Task: estimate the LAK result for Pb2CuO3 in Immm.
Answer: calculated band gap 0.00 eV

Q: What does PBE0@PBE give for ordered Mg0.5Zn0.5O in No. 160?
A: The calculated band gap is 4.09 eV.
Experimentally, Mg0.5Zn0.5O (alloy) has a band gap of 4.5 eV (film, metastable solid solution).

Task: estimate the GGA-PBEsol result for W3MoO12 in I4mm (-1.2% biaxial strain in the (001) plane).
Answer: calculated band gap 0.34 eV

Task: estimate the MS2 result for antifluorite potassium hexachlorostannate(IV) (biaxial ε∥ = +2.25%, (001) plane).
Answer: calculated band gap 2.96 eV

Q: What does GGA-PBE give for LiMoN2 in R3m (-1% biaxial strain in the (10-10) plane)?
A: The calculated band gap is 0.00 eV.

Q: What does PBE+D3 give for copper thiophosphate in No. 31?
A: The calculated band gap is 1.10 eV.

Task: estimate the HSE result for a sheet of bismuth trichloride (εyy = +1.6%, other strain components zero, y in-plane and ⊥ shortest lattice vector).
Answer: calculated band gap 4.24 eV

Task: estimate the PBE0@PBE result for hafnia in No. 137 ((001) in-plane biaxial strain of +1.6%, no out-of-plane cell relaxation).
Answer: calculated band gap 7.07 eV
In experiments on unstrained HfO2 (phase not stated), the band gap is 5.8 eV (approximate).

Q: What does GGA-PBE give for InGaN2 in Pmn21 (-1% biaxial strain in the (001) plane)?
A: The calculated band gap is 0.32 eV.
When In0.5Ga0.5N (alloy, wurtzite, P63mc) is measured, the band gap is 1.75 eV (film, 295 K, optical absorption).

Q: What does WC give for CoNiCuAl in No. 119?
A: The calculated band gap is 0.00 eV.

Task: estimate the PBE0 result for beta-CrPO4 in Cmcm (remark: not the ground state).
Answer: calculated band gap 4.36 eV

Q: What does GFN1-xTB (tight binding) give for SiGe in Pnma (+2% uniaxial strain along [010])?
A: The calculated band gap is 0.00 eV.
When Si0.5Ge0.5 (alloy, amorphous) is measured, the optical gap is 1.45 eV (film, hydrogenated a-Si,Ge:H, about 50 at.% Ge, glow discharge, Tauc plot).

Q: What does GW (G₀W₀@PBE) give for Ba2SnTiO6 in No. 38?
A: The calculated band gap is 3.76 eV.

Q: What does GGA-PBEsol give for RuNiSi2 in No. 4 (biaxial ε∥ = +2%, (001) plane)?
A: The calculated band gap is 0.00 eV.

Q: What does GGA-PBE give for ordered Ga1.5Al0.5O3 in No. 8 (uniaxial strain ∥ [001]: -1.5%)?
A: The calculated band gap is 2.47 eV.
In experiments on Ga1.5Al0.5O3 (alloy, monoclinic beta, C2/m), the band gap is 5.15 eV (film, XPS energy loss onset).

Task: estimate the HSE06@PBE result for NaCl-type strontium selenide.
Answer: calculated band gap 3.16 eV
When SrSe (Fm-3m) is measured, the band gap is 3.81 eV (NaCl type, single crystal, 2 K, indirect, X conduction band to Gamma valence band).

Task: estimate the PBE0@PBE result for ordered AgCl0.25I0.75 in No. 156 (uniaxial strain ∥ [11-20]: -1%).
Answer: calculated band gap 2.80 eV

Task: estimate the WC result for Zn4SnSe5 in No. 139.
Answer: calculated band gap 0.00 eV

Q: What does GGA-PBEsol give for Ti8N5 in P-4m2 (+1.5% biaxial strain in the (100) plane, other dimensions held)?
A: The calculated band gap is 0.00 eV.

Q: What does HSE give for K3Ag3Bi2 in No. 187?
A: The calculated band gap is 0.00 eV.

Task: estimate the LDA result for Cs2LiBiCl6 in No. 123.
Answer: calculated band gap 1.25 eV

Q: What does r²SCAN give for TiVO4 in No. 113 (uniaxial strain ∥ [001]: -1%)?
A: The calculated band gap is 0.00 eV.

Q: What does PBEsol+U give for MgO in F-43m?
A: The calculated band gap is 3.51 eV.
In experiments on MgO (Fm-3m), the band gap is 7.83 eV.

Q: What does HSE06@PBE give for Sb2GaP3 in P3m1?
A: The calculated band gap is 0.56 eV.

Task: estimate the GW (G₀W₀@PBE) result for PbPtF6 in No. 166.
Answer: calculated band gap 4.54 eV

Q: What does PBE+SOC give for NbMoAs2 in No. 187 (applied [1-100]–[11-20] shear of +2.4%)?
A: The calculated band gap is 0.00 eV.

Q: What does PBE+D3(BJ) give for LiAu3 in No. 139?
A: The calculated band gap is 0.00 eV.

Task: estimate the GGA-PBE result for Ge11Si in Cm (+0.5% biaxial strain in the (010) plane) (remark: doubtful: the gap is so narrow that the bands may be crossed or inverted).
Answer: calculated band gap 0.05 eV

Q: What does HSE06@PBE give for ordered W0.5Mo0.5Se1.75Te0.25 in No. 156?
A: The calculated band gap is 1.04 eV.

Task: estimate the GGA-PBEsol result for B5AlN6 in No. 146 (+2% strain along the [0001] axis, no transverse cell relaxation).
Answer: calculated band gap 5.10 eV

Q: What does HSE06@PBE give for LiBiHf2O6 in No. 146?
A: The calculated band gap is 4.26 eV.

Task: estimate the GGA-PBE result for OICl in No. 148.
Answer: calculated band gap 1.10 eV